Calculated properties

[r²SCAN] ZnGa₂SnN₄ in I4̄2m, #121: bulk modulus = 173 GPa
[r²SCAN] Ca2Ru2O7 in Fd-3m: bulk modulus = 168 GPa
[r²SCAN] fluorite-type manganese difluoride: bulk modulus = 118 GPa; vs observed: MnF2 (P42/mnm): bulk modulus = 86 GPa
[r2SCAN+D4] BC₂₀BrF₁₄ in P1̄, #2: bulk modulus = 11 GPa
[r²SCAN] Co₂Pt in Cmcm, #63: bulk modulus = 231 GPa
[r²SCAN] HfRhCu2 in I4/mmm: bulk modulus = 180 GPa
[r2SCAN+rVV10] Ba2PdO3 in Immm: bulk modulus = 101 GPa
[r²SCAN] MnTcN in P6₃mc, #186: bulk modulus = 190 GPa
[r²SCAN] Hf2ZrN4 in Cmcm: bulk modulus = 246 GPa
[r²SCAN] Fr₂CsH₃ in P3̄m1, #164: bulk modulus = 14 GPa
[r2SCAN+rVV10] Tl₄Si₂Te₅Se in P2₁, #4: bulk modulus = 22 GPa
[r²SCAN] diiridium phosphide (Ir₂P) in Fm3̄m, #225: bulk modulus = 303 GPa; vs observed: bulk modulus = 306 GPa (cubic anti-fluorite (CaF2-type), 300 K, synchrotron powder XRD in diamond anvil cell)
[r²SCAN] HfZr₃Cu₄ in P4mm, #99: bulk modulus = 126 GPa
[r2SCAN+rVV10] MgBeSe₂ in P4̄m2, #115: bulk modulus = 64 GPa
[r²SCAN] RhAsTe in P2₁3, #198: bulk modulus = 129 GPa
[r²SCAN] huntite CaMg₃(CO₃)₄: bulk modulus = 110 GPa
[r²SCAN] TiBeGe in P6₃/mmc, #194: bulk modulus = 133 GPa
[r²SCAN] AgWO₃ in Pm3̄m, #221: bulk modulus = 245 GPa
[r2SCAN+U] BaCu₆O₄ in Pbcn, #60: bulk modulus = 60 GPa
[r²SCAN] MnFeNi₂B₄ in Pmm2, #25: bulk modulus = 253 GPa
[r²SCAN] Pd₂Ga₃Ge in P4̄m2, #115: bulk modulus = 106 GPa
[r²SCAN] ThNi2Si2 in I4/mmm: bulk modulus = 160 GPa
[r²SCAN] HfTi3Ir4GeSb3 in P-43m: bulk modulus = 171 GPa
[r²SCAN] Hf₂(CN₂)N₂ in P3̄m1, #164: bulk modulus = 179 GPa
[r2SCAN+rVV10] HgS in Pnma: bulk modulus = 27 GPa; vs observed: HgS (α (cinnabar), P3121): bulk modulus = 19.4 GPa (298 K)
[r2SCAN+rVV10] CsTl₃Br₄ in Pm3̄m, #221: bulk modulus = 19 GPa
[r2SCAN+rVV10] cubic K₂LiAlH₆: bulk modulus = 34 GPa
[r²SCAN] Ca₂Mg(CO₃)₃ in C2, #5: bulk modulus = 78 GPa
[r2SCAN+rVV10] BaSrIn₄I₈ in I4̄, #82: bulk modulus = 21 GPa
[r2SCAN+U] hexagonal delafossite copper scandium oxide: bulk modulus = 148 GPa
[r²SCAN] dinickel germanide (Ni₂Ge) in Pnma, #62: bulk modulus = 185 GPa
[r²SCAN] GaGeP in P3m1, #156: bulk modulus = 81 GPa